Crystal, Symmetry, System, Method, Remark, Result, measured
V5GeSi2(151) surface, "Fmmm, orthorhombic", -, DFT (r2SCAN), -, work function 4.17 eV, -
RbHfTiN3 (rubidium hafnium titanium nitride), "Cmcm, orthorhombic", -, DFT (r2SCAN), -, V/N 14.3 Å³/atom, -
NdNiRu intermetallic, "Imma, orthorhombic", (011) slab, DFT (r2SCAN), "on (011), with the saddle 1.01 eV below the gas", r2SCAN activation energy for H2S dissociation from the gas phase 0.00 eV, -
Tl3Cu3Ta2S8, C2, -, a fit to the RPA's screening (on r2SCAN's bands), -, screening wave vector 1.22 Å⁻¹, -
Pd8In2Te (palladium indium telluride), "P4/mmm, tetragonal", -, DFT (r2SCAN), -, formation enthalpy -0.47 eV atom⁻¹, -
Rb4CdCl6 (rubidium cadmium chloride), "R-3c, rhombohedral", -, hybrid DFT (HSE06), -, computed smallest direct gap 5.53 eV, -
Hf3Ni5 intermetallic, "Cmcm, orthorhombic", (001) slab, DFT (r2SCAN), "on the Ni side of (001), next to Hf and Ni", dissociative chemisorption energy of CH4 with fragments on neighbouring sites at the r²SCAN level -1.09 eV, -
SrNi5P2 (strontium nickel phosphide), "Immm, orthorhombic", (121) slab, DFT (r2SCAN), -, work function 3.72 eV, -
CaPdF6 (calcium palladium fluoride), "R-3, rhombohedral", -, DFT (r2SCAN), -, V/N 14.2 Å³/atom, volume 14.18 Å³/atom (diffraction)
ordered In0.125Ga1.875MoO6, "Fmm2, orthorhombic", -, r2SCANh, -, net magnetic moment μ 0.00 μB/atom, -
Li3Ag7Sn2 intermetallic, "I4/mmm, tetragonal", -, DFT (r2SCAN), -, net magnetic moment μ 0.00 μB/atom, -
HfOsGe (hafnium osmium germanide), "P-62m, hexagonal", -, DFT (r2SCAN), -, G 109 GPa; Young's modulus 282 GPa, -